Simulation summary

crystal	space group	system	method	remark	volume [Å³/atom]	experiment
Ga4N3P	R3m	under an applied pressure of 4 GPa	PET-OMAD-S (machine-learned potential)	-	13	-
Al5Cu2NiRh2	Cm	-	r²SCAN	-	14	-
Ge7C	Pmm2	ε_biax = +2% in the (010) plane	PET-OMat-S (machine-learned potential)	-	21	-
Ca2CuO3	Immm	-	HSE	-	12	volume 12.56 Å³/atom (diffraction)
RuO2	P42/mnm	-	GGA-PBEsol	-	10	volume 10.46 Å³/atom (diffraction)
double perovskite barium manganese tungstate	-	-	r²SCAN	not the ground state	14	-
ZnMg2Sb2	P3m1	-	GGA-PBEsol	-	24	-
CoAl6Ge2	P-6	-4.5% uniaxial strain along [11-20]	MACE-MPA-0 (machine-learned potential)	-	17	-
Pd6Se	R-3m	uniaxially strained by -1% along [1-100]	r²SCAN	-	15	-
SnPtSe3	P1	Cm ordered phase	r2SCAN+rVV10	-	24	-
SnAu3Cu2	Cmmm	-	r²SCAN	-	16	-
Cu8PtCo2	C2/m	-	PET-OMat-S (machine-learned potential)	-	12	-